Cu2SeTe (Pmm2, orthorhombic), substitutional In impurity at the Cu site (InCu) (8-fold site), 1-in-16 replacement / PBE+D3(BJ) / lattice parameter along the a axis 3.140 Å / b 3.994 Å / c-axis length 6.417 Å / mean dopant-site bond length (CN = 8) 2.837 Å / relative variation of the volume per atom 3.970 %
Cu5Al (P2/m) / EAM (force field) / minimum optical phonon frequency ω_min at the Γ point (imaginary modes negative) 93.91 cm⁻¹
ReMoO6 (P4/nmm), Ta substituting for Re, 1 in 4 / DFT-PBE (remark: doubtful) / substitution energy -3.3 eV
wurtzite CdSe (10-10) surface, 3.8 Å slab / DFT-PBE / surface energy γ 0.2 J m-2
α-cristobalite SiO2 (P41212), (001) surface, 8.8 Å film / HSE06@PBE / IP 9.5 eV; vs measured: SiO2 (amorphous): ionisation energy 9.4 eV
SnSi2Ge3C6 (Cm, monoclinic) / WC / theoretical energy gap 1.1 eV
NiCoSi4 (100) surface (C2/m, monoclinic), 18.5 Å slab / DFT-PBEsol / electron work function 5.0 eV
BaSb2O6 (P-31m, trigonal), substitutional Y impurity at the Ba site (YBa), 1-in-6 replacement / DFT-PBE / lattice parameter along the a axis 5.415 Å / c-axis length 5.629 Å / mean dopant-site bond length (CN = 6) 2.476 Å / relative variation of the volume per atom -2.759 %
TiHfC2 (R-3m, rhombohedral), substitutional Ag impurity at the Ti site (AgTi), 1-in-7 replacement / DFT-PBE (remark: doubtful: it includes the strain energy of another functional's geometry) / substitution energy 6.9 eV
Sn3GeSi2N8 (Pm, monoclinic), neutral missing N atom (VN) (site 6 of 8), supercell size: 28 atoms, reference: pure elements / DFT-PBEsol / formation energy E_f 1.5 eV
NbTaRu2O8 (Immm, orthorhombic) / DFT-PBEsol / cell volume per atom 11 Å³/atom
rutile SnO2 (100) surface, 7.3 Å slab / DFT-r2SCAN / IP 8.3 eV; vs measured: SnO2 (rutile, P42/mnm): ionisation energy 8.5 eV
PbGe7 (P3m1), neutral Ge interstitial, 32-atom cell / DFT-PBEsol / density of states within about 0.4 eV of the Fermi energy 0.206 states/eV per atom
Ga3PAs2 (P3m1, trigonal) / DFT-PBE / theoretical largest energy gap near the Fermi level 0.402 eV / theoretical energy gap between occupied and unoccupied states 0.402 eV
GeSi5N8 (I-4) / DFT-HSE06 / theoretical largest energy gap near the Fermi level 5.239 eV / theoretical energy gap between occupied and unoccupied states 5.239 eV
AlIn2P3 (010) surface (Imm2, orthorhombic), 6.1 Å slab / PET-OMAD-S (machine-learned potential) / surface energy γ 0.8 J m-2